compound & space group & theory & result & experimental value \\
\hline
monoclinic Ge3NiPd3Si & Pm & GGA-PBEsol & density 8.723 g/cm^3; mean NN distance 2.417 angstrom; cell parameter along the c axis 12.15 angstrom; lattice parameter β (conventional cell) 90.03 °; mean interatomic distance between palladium and its 10 nearest neighbouring atoms 2.685 angstrom; mean interatomic distance between nickel and its 10 nearest neighbouring atoms 2.614 angstrom & - \\
Ta3In5 & Im-3m & GGA-PBEsol & density 11.82 g/cm^3; mean NN distance 2.943 angstrom; unit cell dimension a 6.796 angstrom; mean interatomic distance between tantalum and its 8 nearest neighbouring atoms 2.943 angstrom; mean interatomic distance between indium and its 8 nearest neighbouring atoms 2.943 angstrom & - \\
monoclinic ordered Ta0.5Nb0.5S2 & P2/m & r2SCAN+D3(BJ) & density 5.738 g/cm^3; mean NN distance 2.463 angstrom; mean interatomic distance between tantalum and its 6 nearest neighbouring atoms 2.461 angstrom; mean interatomic distance between niobium and its 6 nearest neighbouring atoms 2.477 angstrom & - \\
monoclinic ordered TiMo0.5W0.5Ge2Si2 & C2 & r²SCAN & density 7.365 g/cm^3; mean NN distance 2.537 angstrom; unit cell dimension a 8.610 angstrom; lattice constant b 8.559 angstrom; cell parameter along the c axis 4.763 angstrom; lattice parameter β (conventional cell) 90.16 ° & - \\
cubic Cu4OS & P-43m & GGA-PBE & density 5.112 g/cm^3; mean NN distance 1.910 angstrom; unit cell dimension a 4.613 angstrom; mean interatomic distance between copper and its 2 nearest neighbouring atoms 1.998 angstrom & - \\
tetragonal LaPb2Sn & P4/mmm & GGA-PBE & density 9.328 g/cm^3; mean NN distance 3.480 angstrom; unit cell dimension a 4.922 angstrom; cell parameter along the c axis 4.938 angstrom; mean interatomic distance between lead and its 12 nearest neighbouring atoms 3.484 angstrom; mean interatomic distance between tin and its 12 nearest neighbouring atoms 3.484 angstrom & - \\
trigonal Ba2Nb2O15Sr3Ta2 & P3m1 & GGA-PBEsol & density 6.777 g/cm^3; mean NN distance 2.063 angstrom; unit cell dimension a 5.694 angstrom; cell parameter along the c axis 11.57 angstrom; mean interatomic distance between barium and its 12 nearest neighbouring atoms 2.857 angstrom; mean interatomic distance between strontium and its 12 nearest neighbouring atoms 2.855 angstrom & - \\
rhombohedral MnO3V & R3c & r²SCAN & density 5.013 g/cm^3; mean NN distance 1.934 angstrom; unit cell dimension a 5.079 angstrom & - \\
orthorhombic InN3ScY & Pmmm & GGA-PBEsol & density 6.315 g/cm^3; mean NN distance 2.296 angstrom; unit cell dimension a 3.298 angstrom; lattice constant b 4.720 angstrom; cell parameter along the c axis 9.822 angstrom; mean interatomic distance between scandium and its 6 nearest neighbouring atoms 2.312 angstrom & - \\
orthorhombic AgB2F8Rb & Amm2 & GGA-PBEsol & density 3.195 g/cm^3; mean NN distance 1.617 angstrom; unit cell dimension a 7.626 angstrom; lattice constant b 7.417 angstrom; cell parameter along the c axis 6.743 angstrom; mean interatomic distance between rubidium and its 8 nearest neighbouring atoms 2.749 angstrom & - \\
trigonal AlAs6In4Sc & P3m1 & GGA-PBEsol & density 4.990 g/cm^3; mean NN distance 2.585 angstrom; unit cell dimension a 4.244 angstrom; cell parameter along the c axis 20.92 angstrom; average As nearest-neighbor distance 2.579 angstrom & - \\
cubic ordered GaSb0.25P0.75 & P-43m & GGA-PBEsol & density 4.651 g/cm^3; mean NN distance 2.410 angstrom; unit cell dimension a 5.606 angstrom; mean interatomic distance between antimony and its 4 nearest neighbouring atoms 2.550 angstrom; mean interatomic distance between phosphorus and its 4 nearest neighbouring atoms 2.390 angstrom & - \\
hexagonal Au4BaGa & P6/mmm & r²SCAN & density 11.74 g/cm^3; mean NN distance 2.903 angstrom; unit cell dimension a 4.689 angstrom; cell parameter along the c axis 7.388 angstrom; mean interatomic distance between gallium and its 7 nearest neighbouring atoms 3.075 angstrom; mean interatomic distance between gold and its 7 nearest neighbouring atoms 2.895 angstrom & - \\
tetragonal AlCMn2Sc & P4/mmm & r²SCAN & density 4.303 g/cm^3; mean NN distance 2.259 angstrom; mean interatomic distance between manganese and its 2 nearest neighbouring atoms 2.060 angstrom; mean interatomic distance between scandium and its 2 nearest neighbouring atoms 2.204 angstrom & - \\
monoclinic GeO16PbSi4Sn2 & Cm & r²SCAN & density 6.286 g/cm^3; mean NN distance 1.833 angstrom; unit cell dimension a 8.772 angstrom; lattice constant b 5.882 angstrom; cell parameter along the c axis 10.05 angstrom; lattice parameter β (conventional cell) 115.6 ° & - \\
CsAu3S2 & P-3m1 & GGA-PBE & density 6.514 g/cm^3; mean NN distance 2.620 angstrom; unit cell dimension a 6.431 angstrom; cell parameter along the c axis 5.608 angstrom & a = 6.192 Å (single crystal, single-crystal diffraction) \\
rhombohedral ordered Ti0.25Zr0.75S2 & R-3m & GGA-PBEsol & density 3.683 g/cm^3; mean NN distance 2.480 angstrom; unit cell dimension a 7.262 angstrom; cell parameter along the c axis 17.12 angstrom; mean interatomic distance between zirconium and its 6 nearest neighbouring atoms 2.543 angstrom & - \\
orthorhombic ordered Zn0.75Cd0.25S0.75Se0.25 & Amm2 & GGA-PBE & density 4.483 g/cm^3; mean NN distance 2.413 angstrom; unit cell dimension a 3.963 angstrom; lattice constant b 8.003 angstrom; cell parameter along the c axis 11.30 angstrom; mean interatomic distance between zinc and its 4 nearest neighbouring atoms 2.410 angstrom & - \\
VHfZrNbO8 & I-4 & r²SCAN & density 6.944 g/cm^3; mean NN distance 1.953 angstrom; unit cell dimension a 4.998 angstrom; cell parameter along the c axis 10.37 angstrom; mean interatomic distance between hafnium and its 8 nearest neighbouring atoms 2.197 angstrom; mean interatomic distance between zirconium and its 8 nearest neighbouring atoms 2.201 angstrom & - \\
V4Co3Ni5Sn4 & P-43m & GGA-PBE & density 8.739 g/cm^3; mean NN distance 2.578 angstrom; unit cell dimension a 6.021 angstrom; mean interatomic distance between cobalt and its 8 nearest neighbouring atoms 2.602 angstrom; mean interatomic distance between nickel and its 8 nearest neighbouring atoms 2.611 angstrom & - \\
orthorhombic NbO8V2W & Pmmm & GGA-PBE & density 6.334 g/cm^3; mean NN distance 1.979 angstrom; unit cell dimension a 2.920 angstrom; lattice constant b 6.701 angstrom; cell parameter along the c axis 6.787 angstrom; mean interatomic distance between vanadium and its 6 nearest neighbouring atoms 2.012 angstrom & - \\
KYCdAs2 & Cmc21 & GGA-PBEsol & density 4.970 g/cm^3; mean NN distance 2.849 angstrom; unit cell dimension a 4.124 angstrom; lattice constant b 15.02 angstrom; cell parameter along the c axis 8.417 angstrom; mean interatomic distance between potassium and its 17 nearest neighbouring atoms 3.734 angstrom & - \\
tetragonal AuLiPb8Rh2 & P422 & GGA-PBEsol & density 12.61 g/cm^3; mean NN distance 2.905 angstrom; unit cell dimension a 6.883 angstrom; cell parameter along the c axis 5.746 angstrom; mean interatomic distance between gold and its 10 nearest neighbouring atoms 2.960 angstrom; mean interatomic distance between lithium and its 10 nearest neighbouring atoms 2.911 angstrom & - \\
orthorhombic Al2N5Sc2Y & Immm & GGA-PBE & density 4.488 g/cm^3; mean NN distance 2.147 angstrom; unit cell dimension a 3.130 angstrom; lattice constant b 4.560 angstrom; cell parameter along the c axis 15.70 angstrom; mean interatomic distance between scandium and its 6 nearest neighbouring atoms 2.243 angstrom & - \\
YScAl2N4 & Cmmm & GGA-PBEsol & density 4.650 g/cm^3; mean NN distance 2.189 angstrom; unit cell dimension a 6.273 angstrom; lattice constant b 8.859 angstrom; cell parameter along the c axis 3.134 angstrom; mean interatomic distance between scandium and its 6 nearest neighbouring atoms 2.163 angstrom & - \\
spinel CdO4Rh2 & - & GGA-PBEsol & density 7.533 g/cm^3; mean NN distance 2.061 angstrom; unit cell dimension a 8.768 angstrom; mean interatomic distance between cadmium and its 4 nearest neighbouring atoms 2.184 angstrom & a = 8.781 Å (spinel) \\
In2B3N5 & Imm2 & GGA-PBEsol & density 6.193 g/cm^3; mean NN distance 1.690 angstrom; unit cell dimension a 2.857 angstrom; lattice constant b 14.22 angstrom; cell parameter along the c axis 4.385 angstrom; mean interatomic distance between indium and its 4 nearest neighbouring atoms 2.103 angstrom & - \\
demicheleite-(I) (BiIS) & - & r2SCAN+D3(BJ) & density 6.551 g/cm^3; mean NN distance 2.799 angstrom; unit cell dimension a 8.601 angstrom; lattice constant b 4.173 angstrom; cell parameter along the c axis 10.39 angstrom; mean interatomic distance between iodine and its 2 nearest neighbouring atoms 3.207 angstrom & density 6.87 g/cm³ (298 K, X-ray), a = 8.516, b = 4.176, c = 10.264 Å (powder, 300 K, synchrotron XRD, on the paper's own axes) \\
tetragonal ordered Ca3AsICl0.5Br1.5 & P-4m2 & GGA-PBEsol & density 3.659 g/cm^3; mean NN distance 2.926 angstrom; unit cell dimension a 5.891 angstrom; cell parameter along the c axis 12.02 angstrom; mean interatomic distance between chlorine and its 4 nearest neighbouring atoms 2.947 angstrom; mean interatomic distance between iodine and its 4 nearest neighbouring atoms 3.028 angstrom & - \\
Ru2Rh4CoPtAl8 & I4mm & GGA-PBEsol & density 8.611 g/cm^3; mean NN distance 2.545 angstrom; unit cell dimension a 4.210 angstrom; cell parameter along the c axis 23.58 angstrom; mean interatomic distance between cobalt and its 8 nearest neighbouring atoms 2.575 angstrom; mean interatomic distance between platinum and its 8 nearest neighbouring atoms 2.575 angstrom & - \\
SnSiO4 & Pmn21 & GGA-PBEsol & density 5.858 g/cm^3; mean NN distance 1.865 angstrom; unit cell dimension a 2.963 angstrom; lattice constant b 9.094 angstrom; cell parameter along the c axis 4.435 angstrom; mean interatomic distance between tin and its 6 nearest neighbouring atoms 2.031 angstrom & - \\
monoclinic GePd3Pt3Si2 & Pm & GGA-PBEsol & density 13.23 g/cm^3; mean NN distance 2.471 angstrom; unit cell dimension a 6.486 angstrom; lattice constant b 3.546 angstrom; cell parameter along the c axis 6.486 angstrom; lattice parameter β (conventional cell) 119.6 ° & - \\